PBEsol run on tetragonal AgAu3Ti2 (space group No. 99) finished: heat of formation = -0.38 eV atom⁻¹
rVV10 run on tetragonal BiLuO2I2 (space group No. 99) finished: heat of formation = -2.06 eV atom⁻¹
PBEsol run on Na2Au2SnPbO4 (space group C2) finished: heat of formation = -0.93 eV atom⁻¹
r²SCAN run on rhombohedral SrTlSCl (space group No. 160) finished: heat of formation = -1.83 eV atom⁻¹
vdW-DF3-opt1 run on tetragonal Al4Ga3ZnSr2 (space group No. 115) finished: heat of formation = -0.39 eV atom⁻¹
PBEsol run on hexagonal SnAlV4C2 (space group No. 187) finished: heat of formation = -0.49 eV atom⁻¹
r2SCAN+D4 run on tetragonal CuRbCs4O2S (space group No. 123) (remark: doubtful: it includes the strain energy of another functional's geometry) finished: heat of formation = -1.17 eV atom⁻¹
r2SCAN+D3(BJ) run on rhombohedral BiCa2I (space group No. 166) (remark: doubtful: it includes the strain energy of another functional's geometry) finished: heat of formation = -1.47 eV atom⁻¹
r2SCAN+rVV10 run on monoclinic LiAs3O8 (space group No. 12) finished: heat of formation = -1.42 eV atom⁻¹
vdW-DF3-opt1 run on tetragonal Rh6ZrSc (space group No. 123) (remark: doubtful: it includes the strain energy of another functional's geometry) finished: heat of formation = -0.68 eV atom⁻¹
r2SCAN+rVV10 run on tetragonal CoFe2Ge (space group No. 123) finished: heat of formation = -0.07 eV atom⁻¹
HSE06 run on monoclinic HfLi2Br2I4 (space group No. 12) finished: heat of formation = -1.37 eV atom⁻¹
PBEsol run on Hg2Ge2P3As (space group C2) finished: heat of formation = 0.01 eV atom⁻¹
MACE-MPA-0 (machine-learned potential) run on monoclinic PtBaSb2 (space group No. 10) finished: heat of formation = -0.78 eV atom⁻¹
vdW-DF2 run on rhombohedral lithium nitrate (space group No. 167) finished: heat of formation = -1.03 eV atom⁻¹; vs observed: formation enthalpy -482.9 kJ/mol (298.15 K, National Bureau of Standards evaluation of thermochemical measurements)
r2SCAN+rVV10 run on rhombohedral lead metastannate (space group No. 148) finished: heat of formation = -1.67 eV atom⁻¹
GAM run on tetragonal NiPtHfSi2 (space group No. 119) finished: heat of formation = -0.90 eV atom⁻¹
PBEsol run on monoclinic Zn7Se2S4Te (space group No. 8) finished: heat of formation = -0.70 eV atom⁻¹
SevenNet-0 (machine-learned potential) run on cubic PdNbTi2 (space group No. 225) finished: heat of formation = -0.26 eV atom⁻¹
revTPSS run on InB4N2As3 (space group R3m) (remark: doubtful: it includes the strain energy of another functional's geometry) finished: heat of formation = 0.16 eV atom⁻¹
PET-OMat-S (machine-learned potential) run on Hf5ScRu4Ga2 (space group I4/mmm) finished: heat of formation = -0.61 eV atom⁻¹
SOGGA run on NaCdAs (space group F-43m) finished: heat of formation = -0.28 eV atom⁻¹
r2SCAN+D3(BJ)-ATM run on orthorhombic GaCuC4P2N2 (space group No. 35) (remark: doubtful: it relaxed to a cell whose proportions differ from the given one's by over 8%) finished: heat of formation = 0.65 eV atom⁻¹
WC run on rhombohedral LuNa3F6 (space group No. 146) finished: heat of formation = -3.34 eV atom⁻¹
MS2 run on rhombohedral AuSiAs (space group No. 160) finished: heat of formation = 0.04 eV atom⁻¹
PBEsol run on hexagonal CuYP (space group No. 187) finished: heat of formation = -1.10 eV atom⁻¹
HSE06 run on trigonal Ga6P2AsSb3 (space group No. 156) finished: heat of formation = -0.31 eV atom⁻¹
r²SCAN run on orthorhombic AlGaB2Sb4 (space group No. 38) finished: heat of formation = 0.21 eV atom⁻¹
PBEsol run on tetragonal MgLaSi (space group No. 109) finished: heat of formation = -0.43 eV atom⁻¹
PBEsol run on BaLa (space group Cmmm) finished: heat of formation = 0.22 eV atom⁻¹
r2SCAN+rVV10 run on ZrTi2S2Se4 (space group C2/m) finished: heat of formation = -1.48 eV atom⁻¹
optPBE-vdW run on monoclinic GaInRb2S4 (space group No. 10) finished: heat of formation = -0.97 eV atom⁻¹